Q: What does N12 give for tetragonal PtNi4 (I4/m) (-4.5% uniaxial strain along [110])?
A: The density of states within about 0.2 eV of the Fermi level is 1.510 states/eV per atom, the spin polarisation near the Fermi level is -72.23 % and the largest spin moment on one atom is 0.608 μB.

Task: estimate the DFT (PBEsol) result for MgZnSe2 (P3m1) (-3% uniaxial strain along [0001], other dimensions held).
Answer: energy relative to the unstrained cell 7.383 meV/atom and uniaxial stress, positive in tension -2.962 GPa

Task: estimate the r2SCAN+rVV10 result for tetragonal TlInSeCl6 (I-4).
Answer: calculated smallest direct gap 2.543 eV

Q: What does DFT (r2SCAN) give for SrCu2O2 (I41/amd)?
A: The mean distance to the nearest neighbour is 1.964 Å, the lattice constant a is 5.456 Å and the mean distance from Sr to its 6 nearest neighbours is 2.637 Å.
As measured, SrCu2O2 (I41/amd) has a = 5.48 Å (single crystal, X-ray diffraction).

Q: What does N12 give for tetragonal LaPtSn3 (I4mm)?
A: The formation energy is -0.74 eV/atom.

Q: What does DFT (PBEsol) give for tetragonal Nb6Mn4CoPd (I4/mmm)?
A: The transverse speed of sound in a polycrystal is 2.765 km/s and the elastic Debye temperature is 381.4 K.

Q: What does GW (G0W0@r2SCAN) give for CdZnSe2 (Pmc21)?
A: The calculated smallest direct gap is 1.973 eV.
In experiments on CdZnSe2 (alloy, F-43m), the band gap is 2.1 eV (experimental value quoted from Adachi's 2009 compilation).

Task: estimate the PET-OMat-S (machine-learned potential) result for monoclinic Sc2O3 (C2/m).
Answer: volume 12.3 Å³/atom
In experiments on Sc2O3 (Ia-3), the volume is 11.92 Å³/atom (diffraction).